DFT results

[HSE06 hybrid DFT] Na3Li3Sc2F12 garnet: calculated min. direct gap = 9.51 eV
[r2SCAN meta-GGA] RuZnH2 (R-3m): mass density = 8.39 g/cm3, cohesive energy Ec = 3.00 eV/atom, total DOS at the Fermi energy = 0.384 per eV per atom
[r2SCAN meta-GGA] CsHIF7 (P-1): atomic volume = 16.6 Å³ per atom [expt.: volume = 16.32 Å³/atom (120 K, diffraction)]
[isotropic Eliashberg theory in r²SCAN] Ni3Sn-type Ti3In: superconducting Tc within the isotropic approximation to Eliashberg theory = 0.0 K
[HSE06+D3] LiGeAs (R3m): magnetic moment = 0.00 μ_B/atom
[HSE06 hybrid DFT] K2O (P-3m1): calculated electronic band gap = 2.19 eV
[r²SCAN+D4] TeIBr (P2_1): magnetic moment = 0.00 μ_B/atom
[r2SCAN meta-GGA] MgPdGa (Pnma): ρ(300 K) = 13.7 micro-ohm cm
[r2SCAN meta-GGA] Ag5Ge (R32): atomic volume = 17.3 Å³ per atom
[r²SCAN+rVV10] L12 LuAl3 (Pm-3m), element: Al: electric field gradient Vzz at the Al site = 2.13 10²¹ V/m², field-gradient asymmetry (Vxx − Vyy)/Vzz at the Al nucleus = 0.00, NQCC of ²⁷Al = 7.55 MHz, ²⁷Al NQR frequency (±3/2 ↔ ±5/2) = 2.27 MHz
[r2SCAN meta-GGA] CsLiO2 (Cmcm): magnetic moment = 0.00 μ_B/atom
[HSE06 hybrid DFT] ZnSi(BO3)2 (R-3): calculated electronic band gap = 7.28 eV